DFT results

We ran DFT (PBEsol) on Y4GaThS4 (space group I4/m) and found that its shear modulus is 52 GPa and its Young's modulus is 131 GPa. We ran r2SCAN+rVV10 on In6As2Se5S (space group P1) and found that its shear modulus is 17 GPa and its Young's modulus is 43 GPa. We ran r2SCAN meta-GGA on Ni12Zn9Sn2Ge (space group P-3m1) and found that its shear modulus is 34 GPa and its Young's modulus is 96 GPa. We ran r2SCAN meta-GGA on K2Ti3O7 (space group P21/m) and found that its shear modulus is 42 GPa and its Young's modulus is 111 GPa. We ran r2SCAN meta-GGA on Pt4In (space group P4/m) and found that its shear modulus is 56 GPa and its Young's modulus is 156 GPa. Experimentally, BP (F-43m) has a shear modulus of 136 GPa and a Young's modulus of 362 GPa (polycrystal, nanoindentation). When BP (space group P63mc) is calculated with r2SCAN meta-GGA, the shear modulus is 174 GPa and the Young's modulus is 389 GPa. When CuMg2O3 (space group P21/c) is calculated with r2SCAN+U+rVV10, the shear modulus is 106 GPa and the Young's modulus is 264 GPa. When Y3Ni (space group C2/m) is calculated with r2SCAN meta-GGA, the shear modulus is 24 GPa and the Young's modulus is 63 GPa.